DFT results

We ran PBEsol on rhombohedral TiAl3O6 in R3 (on the lattice of YAl3O6) and found that its magnetic moment is 0.10 Bohr magnetons per atom.

When Cu5NiSn2 in Amm2 (at 2.5 GPa) is calculated with PBEsol, the maximum first-shell Cu–neighbour separation r_max is 2.891 Å and the ΔV/V_0 is -1.733 %.

When hexagonal Hf3Bi2S3 in P-62m is calculated with r2SCAN+rVV10, the calculated band gap is 0.00 eV.

We ran PBE on cubic WO3 (tungsten trioxide) in Pm-3m (+2% biaxial strain in the (001) plane) (remark: without LO-TO splitting) and found that its highest Γ-point phonon frequency is 540 cm^-1.

When tetragonal RuCoPd2Si8 in P4mm (-3% biaxial strain in the (001) plane) is calculated with WC, the density of states N(E) averaged over approximately E_F ± 0.4 eV is 0.307 states/eV per atom.

When monoclinic InAg7S4 in C2/m is calculated with PBEsol (remark: without LO-TO splitting), the highest Γ-point phonon frequency is 378 cm^-1.

In experiments on AsI3 (R-3) at ambient pressure, the highest zone-centre phonon is 216 cm⁻¹ (solid-state vibrational spectra). When rhombohedral AsI3 (arsenic triiodide) in R-3 (at 2 GPa) is calculated with SevenNet-0+D3(BJ) (machine-learned potential) (remark: without LO-TO splitting), the highest Γ-point phonon frequency is 187 cm^-1.

We ran SevenNet-0+D3(BJ) (machine-learned potential) on trigonal W2S3Se in P-3m1 (+1.2% biaxial strain in the (0001) plane) and found that its lowest Γ-point phonon frequency excluding acoustic modes (imaginary reported as negative) is 14.61 cm^-1.

We ran PBEsol on rhombohedral Mo2As2O in R-3m (+3% uniaxial strain along [0001], other dimensions held) and found that its density of states N(E) averaged over approximately E_F ± 0.2 eV is 0.749 states/eV per atom, its E(ε) − E(0) is 8.924 meV/atom and its uniaxial stress σ (positive in tension) is 4.660 GPa.

When cubic AgCu2In in F-43m is calculated with LDA, the ΔH_f is 0.06 eV atom⁻¹.

When BiTaO4 (Pnna) is measured, the volume is 13.72 Å³/atom (diffraction). When orthorhombic BiTaO4 (bismuth tantalate) in Cmmm is calculated with PBEsol, the atomic volume is 14.1 Å^3/atom.

When orthorhombic SnSiO4 in Cmmm (-1.5% biaxial strain in the (001) plane) is calculated with rev-vdW-DF2, the E(ε) − E(0) is 5.710 meV/atom and the average in-plane normal stress (+ tensile, − compressive) is -6.087 GPa.

We ran revPBE on a two-dimensional structure of SnSe (tin selenide) (+4.5% biaxial strain in its plane) and found that its ionization potential is 4.61 eV.

We ran r2SCAN on GeInSb3Te7 in P3m1 (remark: doubtful: it includes the strain energy of another functional's geometry) and found that its ΔH_f is -0.16 eV atom⁻¹.

Measurements on CsSnI3 (Pnma) find a volume of 43.59 Å³/atom (300 K, diffraction). We ran SevenNet-0+D3(BJ) (machine-learned potential) on cubic cesium tin iodide and found that its atomic volume is 46.7 Å^3/atom.

When rhombohedral MgZn5O6 in R3 is calculated with SevenNet-l3i5+D3(BJ) (machine-learned potential), the atomic volume is 12.1 Å^3/atom.

When cubic InWO3 in Pm-3m (started as R-3c) is calculated with LDA (VWN) (remark: doubtful: it includes the strain energy of another functional's geometry), the structural energy difference relative to the Pm-3m form is -1.65 meV/atom.

We ran HSE06@PBE on a two-dimensional structure of GeBi2Se2Te2 and found that its calculated band gap is 0.83 eV.

When orthorhombic SnGeO4 in Cmmm (-3% biaxial strain in the (010) plane) is calculated with WC, the conduction-band effective mass is 0.21 m_e.

In experiments on unstrained Sc2Ni2Sn (P4/mbm), a = 7.093, c = 3.38 Å (diffraction). When tetragonal Sc2Ni2Sn in P4/mbm (+0.75% uniaxial strain along [001]) is calculated with PBE, the lattice parameter a is 7.097 Å, the unit cell dimension c is 3.429 Å, the volumetric mass density is 6.270 g/cm³, the mean nearest-neighbour (NN) spacing is 2.628 Å, the smallest first-neighbour distance of scandium is 2.688 Å and the maximum first-shell Sc–neighbour separation r_max is 2.719 Å.

In experiments on unstrained SrNbO3 (Pnma), the volume is 13.07 Å³/atom (diffraction). We ran PET-OMat-S (machine-learned potential) on cubic perovskite SrNbO3 (+0.75% biaxial strain in the (110) plane) and found that its atomic volume is 13.8 Å^3/atom.

As measured, Mg (P63/mmc) at ambient pressure has a volume of 23.24 Å³/atom (diffraction). When α-magnesium (at 8 GPa) is calculated with RPBE+D3, the atomic volume is 19.5 Å^3/atom.

We ran PBE on orthorhombic HfNb3O8 in Immm (at 12 GPa) and found that its density of states N(E) averaged over approximately E_F ± 0.4 eV is 0.519 states/eV per atom.

Experiment gives unstrained SiO2 (P42/mnm) an optical gap of 8.75 eV (single crystal, 290 K, optical absorption threshold). We ran HSE06@PBE on hexagonal SiO2 (silica) in P6422 (-1.5% uniaxial strain along [1-100]) and found that its calculated minimum vertical band gap is 7.609 eV.